half-Heusler TaFeSb: theory against experiment

### Lattice constant a
| source | value | notes |
|---|---|---|
| r2SCAN | 5.917 Å | calculated |
| PBE | 5.953 Å | calculated |
| PBEsol | 5.888 Å | calculated |
| measured | 5.938 Å | cubic half-Heusler, ceramic, powder XRD |